{"compound": "LaGaZn", "space_group": "C2/m", "method": "DFT (PBEsol)", "volume per atom [Å3/atom]": 21.6}
{"compound": "Ga3AlAs2Sb2", "space_group": "P3m1, #156", "method": "DFT (PBEsol)", "volume per atom [Å3/atom]": 25.6}
{"compound": "Co3Rh", "space_group": "Pm-3m, #221", "method": "PET-OMat-S (machine-learned potential)", "volume per atom [Å3/atom]": 11.9}
{"compound": "CoAsS", "space_group": "Pca21, #29", "observed": "volume 14.51 Å³/atom (diffraction)", "method": "r²SCAN+rVV10", "volume per atom [Å3/atom]": 14.2}
{"compound": "anatase-type SnO2", "space_group": "I41/amd", "observed": "SnO2 (P42/mnm): volume 11.91 Å³/atom (diffraction)", "method": "PET-OMat-S (machine-learned potential)", "volume per atom [Å3/atom]": 14.2}
{"compound": "Ti6Ga2O", "space_group": "Fm-3m, #225", "method": "MS2", "volume per atom [Å3/atom]": 14.7}
{"compound": "In2Ga2Te3Se3", "space_group": "Cm, #8", "method": "PET-OMat-S+D3(BJ) (machine-learned potential)", "volume per atom [Å3/atom]": 28.5}
{"compound": "Y2In3Ga3N8", "space_group": "P3m1", "method": "DFT (PBEsol)", "volume per atom [Å3/atom]": 14.5}
{"compound": "RbMgSbI6", "space_group": "P312, #149", "system": "at 6 GPa", "method": "PET-OMAD-S (machine-learned potential)", "volume per atom [Å3/atom]": 34.2}
{"compound": "AlInSi2S6", "space_group": "Cm", "system": "-1.2% uniaxial strain along [100]", "method": "MACE-MPA-0+D3(BJ) (machine-learned potential)", "volume per atom [Å3/atom]": 20.8}
{"compound": "MgNi3Sc4", "space_group": "Im-3m, #229", "method": "DFT-LDA", "volume per atom [Å3/atom]": 15.8}
{"compound": "ScAl2N3", "space_group": "Imm2", "method": "PET-OMat-S (machine-learned potential)", "volume per atom [Å3/atom]": 11.9}
{"compound": "LaCo2BGe", "space_group": "I4mm, #107", "method": "r²SCAN+rVV10", "volume per atom [Å3/atom]": 15.1}
{"compound": "Ta2Ni", "space_group": "I4/mmm, #139", "observed": "Ta2Ni (I4/mcm): volume 15.55 Å³/atom (diffraction)", "method": "PET-OMat-S (machine-learned potential)", "volume per atom [Å3/atom]": 15.7}
{"compound": "V3Si2", "space_group": "P4/mbm", "method": "DFT (PBEsol)", "volume per atom [Å3/atom]": 12.8}
{"compound": "Sr3Hg2Mg2P4", "space_group": "P-3m1, #164", "method": "r²SCAN+SOC", "volume per atom [Å3/atom]": 24.6}